DFT results

r2SCAN run on MoHfN2 (11-20) (space group P-6m2), 5.9 Å thick film finished: electron work function = 4.02 eV
PET-MAD-S 1.6 (machine-learned potential) run on ordered Hf0.5Ti0.5O2 (space group P2/c) finished: volume = 12.7 Å³ per atom
PBE run on ordered Mg0.25Zn0.75O (space group Amm2) finished: cell parameter a = 3.294 angstrom, unit-cell edge length b = 7.929 angstrom, unit-cell parameter c = 7.903 angstrom, density = 4.576 g/cm^3, average nearest-neighbor distance ⟨dNN⟩ = 1.970 angstrom, average distance between Mg and its 4 nearest neighbours = 1.986 angstrom
PBEsol run on theta-Al2O3 (space group C2/m) finished: density = 3.591 g/cm^3, average nearest-neighbor distance ⟨dNN⟩ = 1.792 angstrom, cell parameter a = 11.81 angstrom, unit-cell edge length b = 2.921 angstrom, unit-cell parameter c = 5.636 angstrom, β (conventional cell) = 104.1 ° [lab value: density = 3600 kg/m³ (θ, approximate value), a = 11.86, c = 5.63 Å (powder, X-ray diffraction, on the paper's own axes)]
PBEsol run on PdPt (space group C2/m) finished: calculated energy gap = 0.00 eV
r2SCAN run on In6Au4Rb (space group P-6m2), Cu incorporated on the Au sublattice (9-fold site), 25% Cu doping finished: density of states within about 0.4 eV of the Fermi energy = 0.320 states/eV per atom
PET-OMat-S (machine-learned potential) run on Al2PAs (space group Cm), Ga substituting for Al (next to 1 As and 3 P), under -3.6% of biaxial strain in the (11-20) plane ({110} on the underlying cubic axes), 1 in 18 finished: substitutional energy = 0.41 eV
r2SCAN run on Ni2HfSi2 (100) (space group I4/mmm), 3.7 Å thick film finished: electron work function = 4.49 eV